Calculated properties

When cubic ordered CaHf0.5Zr0.5O3 (Fm-3m) is calculated with DFT (PBEsol) (remark: without LO-TO splitting), the highest optical phonon frequency at Γ is 896 1/cm.
When defect chalcopyrite ZnIn2Se4 (ε_biax = -2% in the (001) plane) is calculated with PET-OMAD-S (machine-learned potential) (remark: without LO-TO splitting), the highest optical phonon frequency at Γ is 221 1/cm.
When monoclinic HfSe2 (P2_1/c) (ε_biax = +1% in the (100) plane) is calculated with DFT (PBE) (remark: without LO-TO splitting), the highest optical phonon frequency at Γ is 232 1/cm.
When a sheet of InS (on the lattice of InSe) is calculated with WC (remark: without LO-TO splitting), the highest optical phonon frequency at Γ is 271 1/cm.
When orthorhombic CuBiSCl2 (Cmcm) (-2% uniaxial deformation along [010]) is calculated with MACE-MPA-0 (machine-learned potential) (remark: without LO-TO splitting), the highest optical phonon frequency at Γ is 328 1/cm.
When rhombohedral ordered SnS0.5Se0.5 (R-3m) (under 0.5 GPa) is calculated with PET-OMat-S (machine-learned potential) (remark: without LO-TO splitting), the highest optical phonon frequency at Γ is 171 1/cm.
We ran DFT (PBEsol) on CsPbCl3 (R3m) (+1% biaxial strain in the (0001) plane) (remark: without LO-TO splitting) and found that its highest optical phonon frequency at Γ is 136 1/cm.
We ran PET-MAD-S 1.6 (machine-learned potential) on cubic perovskite KGeI3 (remark: without LO-TO splitting) and found that its highest optical phonon frequency at Γ is 60 1/cm.
When trigonal HfSSe (P3m1) is calculated with rVV10 (remark: without LO-TO splitting), the highest optical phonon frequency at Γ is 290 1/cm.
When MgS (F-43m) (-0.75% uniaxial strain along [111]) is calculated with PBE+D3(BJ) (remark: without LO-TO splitting), the highest optical phonon frequency at Γ is 345 1/cm. In the lab, unstrained MgS (Fm-3m) shows a highest zone-centre phonon of 240 cm⁻¹ (infrared spectroscopy).
We ran PET-OMAD-S (machine-learned potential) on trigonal GaAl2Sb3 (P3m1) (remark: without LO-TO splitting) and found that its highest optical phonon frequency at Γ is 322 1/cm.
When tetragonal CSi3 (P-4m2) (under 9 GPa) is calculated with Tersoff (force field) (remark: without LO-TO splitting), the highest optical phonon frequency at Γ is 946 1/cm.